CaGeN in #129 was studied in DFT-PBEsol, where its lowest optical phonon frequency at Γ (imaginary shown as negative) equals 123.5 cm-1.

Ti₃CuZn₂ in #123 was studied in DFT-HSE06, where its bulk elastic modulus equals 114 GPa.

ZrV₃Ru₄ in #123 was studied in AM05 (remark: doubtful: it includes the strain energy of another functional's geometry), where its heat of formation equals -0.2 eV per atom.

CuNiGe4 in R-3m was studied in optPBE-vdW, where its DOS within ~0.2 eV of E_F equals 0.399 states/eV per atom.

Li₂ScBiTe₄ in #10 was studied in DFT-PBEsol (remark: doubtful), where its electron effective mass m* equals 0.57 mₑ.

chalcopyrite CuGaS2 in I-42d (-1.5% biaxial strain in the (001) plane) was studied in PET-MAD-S 1.6 (machine-learned potential), where its atomic volume equals 18 A^3/atom. When unstrained CuGaS2 (I-42d) is measured, the volume is 18.75 Å³/atom (diffraction).

BaSrSn in #216 was studied in PET-MAD-S 1.6+D3(BJ) (machine-learned potential), where its lowest optical phonon frequency at Γ (imaginary shown as negative) equals 94.22 cm-1.

Y₃Te₂Se in #164 was studied in DFT-HSE06, where its computed band gap equals 0.0 eV.